According to PET-OMAD-S (machine-learned potential), lanthanum metaborate (C2/c) ((001)-plane biaxial strain: -1.2%) has an energy relative to the unstrained cell of 1.257 meV/atom and a mean in-plane stress, positive in tension of -1.658 GPa.

According to rev-vdW-DF2, NbWS₃Se (P3m1) ((0001)-plane biaxial strain: +1.2%) (remark: doubtful: the average over energy may be far from the value at the Fermi level itself, and can even change the other way) has a density of states within about 0.2 eV of the Fermi level of 0.463 states/eV per atom.

At the rigid-ion Morse (force field) level, CaCoSi₂O₆ (C2/c) (+2% strain along the [010] axis, no transverse cell relaxation) shows an energy relative to the unstrained cell of 2.157 meV/atom and a uniaxial stress, positive in tension of 2.997 GPa.

According to PBE0@PBE, zinc(II) selenide (P3m1) (lattice parameters set to ZnS values) has a calculated smallest direct gap of 3.809 eV. Experimentally, ZnSe (F-43m) has a band gap of 2.7 eV (p-type).

At the r2SCAN level, ordered Ta₀.₂Nb₀.₈N (Cm) (uniaxial [001] strain of -2%) shows a longest distance from N to its first shell of neighbours of 2.245 Å and a mean transverse strain of 0.449 %.

According to PBE+D3(BJ), SnMoS4 (P21/m) (-1.5% biaxial strain in the (001) plane, other dimensions held) has a mean distance to the nearest neighbour of 2.469 Å, a shortest distance from Mo to its first shell of neighbours of 2.397 Å and a longest distance from Mo to its first shell of neighbours of 2.886 Å.

At the PBEsol level, CuAu-ordered GaAs₀.₅Sb₀.₅ ((001)-plane biaxial strain: +1%) shows a lowest optical phonon at the zone centre (negative if imaginary) of 59.36 cm⁻¹.

According to PET-OMat-S (machine-learned potential), W2MoSi6 (C222) (-3.6% biaxial strain in the (010) plane, other dimensions held) has an energy relative to the unstrained cell of 64.08 meV/atom and a mean in-plane stress, positive in tension of -23.12 GPa.

At the r2SCAN level, Cs₂YAgF₆ (Fm3̄m) ((110)-plane biaxial strain: +3%) (remark: doubtful) shows a hole mass (harmonic mean over directions) of 2.520 m_e.

According to PBE, LiCl (Pm-3m) has a volume of 17.6 Å³/atom. Experiment gives LiCl (Fm-3m) a volume of 17.00 Å³/atom (diffraction).

At the rev-vdW-DF2 level, brucite (MgH₂O₂) ([0001], [11̄00] shear strain component = +4.5%) shows an energy relative to the unstrained cell of 1.734 meV/atom and a shear stress of 1.363 GPa.

At the RPBE level, NiSi (F-43m) (remark: doubtful: it includes the strain energy of another functional's geometry) shows an energy relative to the Pnma structure of 771.1 meV/atom.

At the WC level, a sheet of HfMoSe2Te2 shows a density of states within about 0.2 eV of the Fermi level of 0.581 states/eV per atom.

According to GW (G0W0@PBE), BeZnSeTe (Pmm2) ((100)-plane biaxial strain: +3.6%) has a calculated smallest direct gap of 1.984 eV.

At the optB88-vdW level, LiYAgP₂ (Pmmm) (uniaxial [010] strain of -2%) shows a calculated band gap of 0.00 eV.

According to SCAN, titanium orthosilicate (Pmn2₁) has a hole mass (harmonic mean over directions) of 1.675 m_e.

According to r2SCAN, Rb2AgInCl6 double perovskite (Fm-3m) has a calculated smallest direct gap of 1.521 eV.

According to MACE-MPA-0 (machine-learned potential), Mg2CdZn2O5 (R3m) has a formation energy of -1.93 eV/atom.

At the PBE level, ZrOS (P213) shows a bulk modulus of 132 GPa.

According to LDA, CsRbFe4As4 (Cmmm) (-3.6% biaxial strain in the (100) plane) has a net magnetic moment of 0.33 μB/atom.

At the PBE level, ordered Ba₀.₅Ca₀.₅MgZn (Amm2) (ε_biax = +2% in the (100) plane, all other strains zero) shows a density of states within about 0.4 eV of the Fermi level of 0.668 states/eV per atom and a mean in-plane stress, positive in tension of 1.185 GPa.

According to PBE+U, NaMnF3 (Pnma) has a net magnetic moment of 0.00 μB/atom.

According to PBE, ordered Zr₀.₅Ti₀.₅Ge (Amm2) (uniaxial [100] strain of -0.75%) has a longest distance from Ge to its first shell of neighbours of 3.266 Å and a mean transverse strain of 0.331 %.

According to LDA, ZrSe2 (Fm-3m) (remark: doubtful: it includes the strain energy of another functional's geometry) has an energy relative to the P21/c structure of 235.7 meV/atom.